Simulation summary

orthorhombic NbMg2O2F3 [Pmn21] (temperature: 300) was studied in Boltzmann equation in r2SCAN, where its r2SCAN BTE lattice thermal conductivity at 300 K, averaged over x, y and z equals 14.65 W/mK, its lowest directional κL at 300 K (r2SCAN) equals 4.10 W/mK, its lattice thermal conductivity anisotropy κ_max/κ_min at 300 K (r2SCAN) equals 6, its mean relative phonon linewidth at 300 K (r2SCAN) equals 1.0 % and its relative coherence contribution to the lattice thermal conductivity at 300 K (BTE, r2SCAN) equals 2.70 %.
tetragonal FeZnO2 [P42/mmc] was studied in r2SCAN+U, where its cell volume per atom equals 12.1 Å³ per atom.
ZnSi7P2 [P-4m2] was studied in HSE, where its formation energy from the elements equals -0.12 eV per atom.
orthorhombic Ge2N2Te [Cmc21] was studied in r²SCAN, where its crystal density equals 5.41 g/cm³, its energy above the lowest-energy combination of other phases equals 131 meV per atom and its cohesive energy per atom equals 3.92 eV per atom.
Experiment gives GeO2 (P42/mnm) a band gap of 4.68 eV (rutile, 10 K, optical absorption). Within r²SCAN, rutile GeO2 [P42/mnm] is found to have a theoretical Eg of 2.51 eV.
the orthorhombic Lu3B5O12 (100) surface [Pmna] was studied in r²SCAN, where its surface energy equals 1.45 J/m2.
Within r²SCAN, the orthorhombic NbTa2YO6 (001) surface [Cmcm] is found to have an ionization energy (IE) calculated with a semilocal XC functional of 2.78 eV and an electron affinity Eea calculated with a semilocal XC functional of 1.22 eV.
Within r²SCAN, the cubic NbBaO3 (210) surface is found to have an electron work function of 2.13 eV.
Experiment gives TaSi2 (P6422) a volume of 14.47 Å³/atom (diffraction). TaSi2 [I4/mmm] was studied in r²SCAN, where its cell volume per atom equals 14.5 Å³ per atom.
La4Ni3O8 [I4/mmm] was studied in r2SCAN+U, where its phonon mean free path at 50% cumulative lattice thermal conductivity at 300 K (BTE, r2SCAN+U) equals 14.2 nm and its four-phonon contribution to the total scattering rate of heat-carrying phonons at 300 K (BTE, r2SCAN+U) equals 9.4 %.
orthorhombic TiMnGeO5 [Pnma] was studied in r2SCAN+U, where its magnetization M equals 0.00 μ_B/atom.
monoclinic TaLaBa2O6 [P21/c] was studied in HSE, where its theoretical lowest direct bandgap equals 5.21 eV, its bandgap calculated with spin–orbit coupling (SOC) equals 5.10 eV, its crystal density equals 7.13 g/cm³ and its energy above the lowest-energy combination of other phases equals -14 meV per atom.
Within phonons alone in r2SCAN, at 300 K, Sc2Si2Se [P-6m2] (spin-orbit: if heavy) is found to have a phonon-limited electrical resistivity at 300 K (r2SCAN, including any spin-orbit correction) of 19.97 μΩ cm and an electron MFP at 300 K (r²SCAN, incl. SOC correction if any) of 11.2 nm.
Within r²SCAN, monoclinic Hf2BiLaO7 [Cc] is found to have a cell volume per atom of 14.4 Å³ per atom.
monoclinic ZnCuAgSiTe4 [Pc] was studied in r²SCAN, where its cell volume per atom equals 28.2 Å³ per atom.
the triclinic ordered Na2AlTa0.625Nb0.375O5 (100) surface [P1] was studied in r²SCAN, where its surface energy equals 1.46 J/m2.